Calculated properties

Rb2K2BeAs2 (space group R-3m), (11-20) surface, 14.2 Å film / WC (remark: doubtful: it includes the strain energy of another functional's geometry) / surface energy per unit area 0.4 J/m^2
Ni<sub>2</sub>Co<sub>3</sub>Fe<sub>2</sub> (space group R3m), Rh<sub>Co</sub> (next to 9 Co and 3 Fe), 16.7% Rh / r²SCAN / D(E) averaged from about 0.4 eV below to about 0.4 eV above E<sub>F</sub> 0.924 states/eV per atom / spin polarisation in the vicinity of the Fermi level -68.00 % / net spin magnetization integrated over the cell 24.25 Bohr magnetons / maximum spin magnetic moment on a single atom 2.962 Bohr magnetons
Al<sub>3</sub>Ga<sub>5</sub>Sb<sub>8</sub> (space group Amm2), V<sub>Ga</sub><sup>0</sup> (site 2 of 3), 32-atom cell, from the pure elements / optB86b-vdW (remark: doubtful: it includes the strain energy of another functional's geometry) / ΔE<sub>f</sub> 1.9 eV
IrCa<sub>4</sub>O<sub>6</sub> (space group R-3c) / HSE / calculated largest gap near E<sub>F</sub> 2.706 eV / calculated ε(lowest unoccupied) − ε(highest occupied) 0.987 eV / maximum spin magnetic moment on a single atom 0.687 Bohr magnetons [measured: ordered moment = 0.42 μB (for Ir, taking the moments' arrangement from a calculation, at 4 K, by neutron diffraction, on a powder)]
Ir<sub>5</sub>Mo<sub>4</sub>V (space group P4/mmm) / r²SCAN / a 2.747 angstrom / lattice parameter c 19.26 angstrom / crystallographic density D<sub>x</sub> 15.95 g/cm^3 / average distance from each atom to its closest neighbor 2.724 angstrom / smallest interatomic separation 2.674 angstrom
HfPt<sub>3</sub>La<sub>2</sub>Ge<sub>4</sub> (space group C222) / HSE / D(E) averaged from about 0.4 eV below to about 0.4 eV above E<sub>F</sub> 0.294 states/eV per atom
beta-Al<sub>9</sub>Mn<sub>3</sub>Si / PET-OMat-S (machine-learned potential) / heat of formation -0.3 eV/atom
RhYMg (space group Pnma), Al<sub>Mg</sub>, 1 in 8 / HSE / D(E) averaged from about 0.4 eV below to about 0.4 eV above E<sub>F</sub> 0.437 states/eV per atom
RuAl2 (space group I4/mmm) / r²SCAN / calculated bandgap 0.0 eV [measured: RuAl2 (Fddd): band gap = 0.3 eV (polycrystal, 95% dense, Arrhenius fit of resistivity above 500 K)]
PtBa<sub>3</sub>O<sub>4</sub> (space group I4/mmm), V<sub>Ba</sub><sup>0</sup> (4-fold site), 32-atom cell, from the pure elements / MACE-MPA-0 (machine-learned potential) / ΔE<sub>f</sub> 1.8 eV
RuCrMo<sub>2</sub>N<sub>4</sub> (space group P-3m1), (10-10) surface, 4.9 Å film / HISS / electron work function 5.3 eV
AgBaF<sub>6</sub> (space group C2/m), (010) surface, 3.8 Å film / GGA-PBEsol / surface energy per unit area 0.2 J/m^2
Pd<sub>9</sub>Nb<sub>2</sub>Y (space group P4/mmm) / HISS / D(E) averaged from about 0.4 eV below to about 0.4 eV above E<sub>F</sub> 0.611 states/eV per atom
Ti<sub>3</sub>Ta<sub>5</sub>C<sub>8</sub> (space group R3m) / HSE (remark: doubtful: it includes the strain energy of another functional's geometry) / heat of formation -0.9 eV/atom
Ti<sub>3</sub>ZrTe<sub>8</sub>, sheet / HSE / IP 4.9 eV
Pt<sub>2</sub>WMg (space group P4/mmm), V<sub>Pt</sub><sup>0</sup>, 32-atom cell, from the pure elements / HSE (remark: doubtful: it includes the strain energy of another functional's geometry) / ΔE<sub>f</sub> 3.1 eV
SnCa<sub>4</sub>P (space group P4/mmm), (101) surface, 12.3 Å film / HISS+SOC / D(E) averaged from about 0.2 eV below to about 0.2 eV above E<sub>F</sub> 0.461 states/eV per atom
YCu4Zn2 (space group I4/mmm), (100) surface, 9.5 Å film / r²SCAN+SOC / electron work function 4.2 eV
Al<sub>4</sub>Y<sub>5</sub>La (space group P4/mmm), V<sub>Y</sub><sup>0</sup> (site 3 of 3), 40-atom cell, from the pure elements / r²SCAN (remark: doubtful) / ΔE<sub>f</sub> 1.7 eV
Cr5Co (space group Cmmm) / MEAM (force field) / shear modulus (VRH average) 78.20 GPa / aggregate Young's modulus Y (VRH) 206.1 GPa / Poisson's ratio (Voigt–Reuss–Hill average) 0.318 / longitudinal wave velocity of the polycrystalline aggregate 6.212 km/s / shear sound speed (polycrystalline) 3.211 km/s / Debye temperature derived from elastic moduli 472.3 K
VCs<sub>3</sub>O<sub>2</sub>S<sub>2</sub> (space group Imm2), (100) surface, 16.3 Å film / MACE-MPA-0 (machine-learned potential) (remark: doubtful: the cells may differ in a second way, such as a distortion that only some of them made, so their differences needn't come from the stated change) / surface energy per unit area 0.1 J/m^2
barium pyrovanadate (space group C2/m), (110) surface, 12.3 Å film / r²SCAN / IP 5.9 eV
Al<sub>6</sub>Ni<sub>4</sub>PtIr (space group P1), Hg<sub>Al</sub> (site 4 of 6), 1 in 18 / HSE / substitution energy 2.3 eV
Ru<sub>5</sub>Hf<sub>4</sub>Y (space group P4/mmm), (110) surface, 9.1 Å film / vdW-DF2 / electron work function 4.5 eV
TiNb<sub>2</sub>HfO<sub>8</sub> (space group Cmm2), Bi<sub>Ti</sub>, 1 in 4 / PBEsol+DMFT (remark: doubtful: the run may have ended in a false, metastable or unconverged electronic or spin state) / maximum long-time d-shell magnetic moment in the paramagnetic phase 0.908 Bohr magnetons / largest instantaneous d-electron local moment 1.491 Bohr magnetons
Rh4Co (space group C2/m), (100) surface, 11.4 Å film / r²SCAN (remark: doubtful) / electron work function 4.8 eV
V<sub>8</sub>TiZr<sub>3</sub>N<sub>4</sub> (space group I4mm) / GGA-PBEsol / heat of formation -1.0 eV/atom
NbSmNaKO<sub>5</sub> (space group P4/nmm), (100) surface, 5.6 Å film / GGA-PBEsol / electron work function 3.7 eV
V<sub>2</sub>InYO<sub>8</sub> (space group I-4m2), (100) surface, 7.0 Å film / r²SCAN+D3(BJ)-ATM / conduction band minimum below the vacuum level 4.6 eV
CdCa<sub>2</sub>PSb (space group Cmc2<sub>1</sub>) / PET-OMAD-S (machine-learned potential) / shear modulus (VRH average) 28.04 GPa / aggregate Young's modulus Y (VRH) 69.57 GPa / Γ-point frequency of the computational cell's topmost phonon branch 265.4 cm-1 / Poisson's ratio (Voigt–Reuss–Hill average) 0.241 / longitudinal wave velocity of the polycrystalline aggregate 4.301 km/s / shear sound speed (polycrystalline) 2.514 km/s
IrFeRuSi (space group F-43m), (110) surface, 6.2 Å film / r²SCAN / electron work function 4.8 eV
PtMo<sub>3</sub>Se<sub>3</sub>STe<sub>4</sub> (space group Cm) / PET-MAD-S 1.6 (machine-learned potential) / shear modulus (VRH average) 31.25 GPa / aggregate Young's modulus Y (VRH) 80.51 GPa / Γ-point frequency of the computational cell's topmost phonon branch 412.2 cm-1 / energy of mixing ΔE<sub>mix</sub> (reference states: Mo<sub>3</sub>PtS<sub>4</sub>Te<sub>4</sub> and Mo<sub>3</sub>PtSe<sub>4</sub>Te<sub>4</sub>, both in space group R3m) 0.892 meV atom⁻¹ / Poisson's ratio (Voigt–Reuss–Hill average) 0.288 / longitudinal wave velocity of the polycrystalline aggregate 3.725 km/s